When Hf2Ta7C6 (P1, No. 1) is calculated with HSE06 hybrid DFT, the calculated Eg is 0.00 eV.
We ran PBEsol+DMFT on CrN (chromium nitride) (I4/mmm, No. 139) and found that its maximum dynamically screened moment of a d shell in the paramagnetic state is 2.678 Bohr magnetons and its highest instantaneous on-site magnetic moment of the d electrons is 2.923 Bohr magnetons.
We ran r2SCAN meta-GGA on Hf5Zn2Al (I4/mmm, No. 139) and found that its density is 11.48 g/cm³, its ⟨dNN⟩ is 2.930 Å, its lattice parameter a is 4.314 Å, its c-axis lattice parameter is 16.32 Å and its avg. NN distance at the Hf site (12 neighbors) is 3.007 Å.
Measurements on NbRu (P4/mmm) find a volume of 15.88 Å³/atom (diffraction). When NbRu (P4/nmm, No. 129) is calculated with MS-B86bl, the average volume per atom is 15.9 Å^3/atom.
We ran r2SCAN meta-GGA on Sr2CrNbO6 (Fm-3m) (spins alternating (001) planes) and found that its density is 5.626 g/cm³ and its ⟨dNN⟩ is 2.134 Å.
We ran DD-r2SCANH on SiH2F2 (C2/c, No. 15) and found that its calculated minimum direct energy gap is 11.04 eV.
We ran r2SCAN+rVV10 on C4H4O2 (P2_1, No. 4) and found that its calculated Eg is 3.77 eV.
We ran CHGNet 0.3.0+D3(BJ) (machine-learned potential) on CH7F5N6O2S (P-1) (at 3 GPa) (remark: doubtful: it relaxed to a cell whose proportions differ from the given one's by over 8%; without LO-TO splitting) and found that its highest optical phonon frequency at Γ is 3546 cm^-1.
We ran Stillinger-Weber (force field) on HgZn3STe3 (R3m, No. 160) (remark: without LO-TO splitting) and found that its highest optical phonon frequency at Γ is 398 cm^-1.
When BaYMn4P4 (P4/mmm) is calculated with DFT-LDA (remark: doubtful), the elastic constant C44 is 75.28 GPa, the magnetocrystalline anisotropy energy (positive for an easy axis) is -0.005 meV/atom, the Ku is -0.047 MJ/m³, the atomic orbital magnetic moment (most magnetic element) is 0.006 Bohr magnetons, the Poisson's ratio from the Hill-averaged bulk and shear moduli is 0.266 and the longitudinal wave velocity of the polycrystalline aggregate is 5.867 km/s.
When C12H8AgN5O3 (C2, No. 5) is calculated with SOGGA11, the calculated Eg is 1.44 eV.
When Cu2CdSiS2Se2 (C2, No. 5) (under +1.5% shear between [100] and [010]) is calculated with DFT (PBEsol), the calculated Eg is 0.67 eV.
We ran SCAN+rVV10 on Hf3Mn2Pd (P4/mmm, No. 123) and found that its density of states N(E) averaged over approximately EF ± 0.2 eV is 0.271 states/eV per atom.
When CuAlSe2 (chalcopyrite, I-42d) is measured, the density is 4.69 g/cm³ (298 K). We ran r2SCAN meta-GGA on CuAlSe2 (copper aluminum diselenide) (R3m, No. 160) and found that its density is 4.728 g/cm³, its ⟨dNN⟩ is 2.363 Å, its lattice parameter a is 3.973 Å, its c-axis lattice parameter is 19.15 Å and its avg. NN distance at the Se site (4 neighbors) is 2.429 Å.
We ran r2SCAN-L on In2AlP2As (Cm, No. 8) and found that its average volume per atom is 24.7 Å^3/atom.
When Pb2Ti4O9F2 (C2/m, No. 12) (-2% equibiaxial strain in (010)) is calculated with r2SCAN meta-GGA, the harmonic average of the effective mass of holes over crystal directions is 1.628 m_e, the E(ε) − E(0) is 6.878 meV/atom and the average in-plane stress (tensile positive) is -4.167 GPa.